Computed values

We ran LAK on trigonal CaMoO6Zr (space group P312, #149) and found that its calculated Eg^dir is 3.270 eV.
When a nanosheet of CaI8Pb3 (biaxially strained in plane by +0.75%) is calculated with PBE+D3(BJ), the EA is 3.80 eV.
We ran HSE06@PBE on calcite-type cadmium(II) carbonate (ε_biax = +3% in the (0001) plane) and found that its calculated band gap Eg is 4.41 eV.
When monoclinic GeN4Si2 (space group P2_1/m, #11) (ε_biax = -2% in the (001) plane) is calculated with PBE, the calculated Eg^dir is 3.780 eV.
When rhombohedral ordered GaTe0.5Se0.5 (space group R3m, #160) is calculated with PET-OMAD-S+D3(BJ) (machine-learned potential) (remark: without LO-TO splitting), the highest Γ-point phonon frequency is 294 cm^-1.
We ran EAM (force field) on A15 Zr3Au (space group Pm-3n) (+2% biaxial strain in the (110) plane) and found that its cell volume per atom is 23.2 Å³/atom. Measurements on unstrained Zr3Au (Pm-3n) find a volume of 20.64 Å³/atom (diffraction).
We ran PET-OMAD-S (machine-learned potential) on WO2 (space group Pa-3) (on the lattice of SnO2) and found that its vL (polycrystal) is 4.765 km/s, its polycrystalline shear wave velocity is 1.529 km/s and its Debye temperature from elastic wave velocities is 232.1 K.
When Ti2CoAl3 (space group P4mm) is calculated with PBE, the calculated band gap Eg is 0.00 eV.
When monoclinic GeO8Si2Sn (space group C2, #5) is calculated with rigid-ion Morse (force field), the Hill shear modulus is 22.31 GPa and the Young's modulus (Voigt–Reuss–Hill average) is 27.12 GPa.
We ran PET-OMat-S (machine-learned potential) on rhombohedral CHf3N4V2 (space group R-3m, #166) and found that its cell volume per atom is 10.7 Å³/atom.
When Nb6AlAs (space group Pm-3) is calculated with PBE (remark: doubtful: it includes the strain energy of another functional's geometry), the E_f is -0.28 eV/atom.
We ran PBE on trigonal ordered Ge0.25Si0.75O2 (space group P3, #143) and found that its harmonic mean of the directional hole effective masses is 1.918 m_0.
We ran HSE06@PBE on Ga4TeSeS2 (space group P3m1) (+0.8% biaxial strain in the (0001) plane) and found that its calculated band gap Eg is 0.86 eV.
We ran PW91 on orthorhombic CaO4Zn3 (space group Amm2, #38) (remark: doubtful: it includes the strain energy of another functional's geometry) and found that its E_f is -1.75 eV/atom.
When rhombohedral AgGaOTe (space group R3m, #160) (at 2 gigapascals) is calculated with LDA, the a is 3.083 Å, the unit-cell edge length c is 24.97 Å, the mass per unit volume is 7.787 g/cm³ and the average distance from each atom to its closest neighbor is 2.490 Å.
We ran r2SCAN on trigonal Al6As3NP2 (space group P31m, #157) and found that its calculated Eg^dir is 1.188 eV.